How well do first-principles methods describe C18H12CuN6S4 (P-1)?

Volume: measured: 12.68 Å³/atom (100 K, diffraction) | calculated: r²SCAN+rVV10 12.33 Å³/atom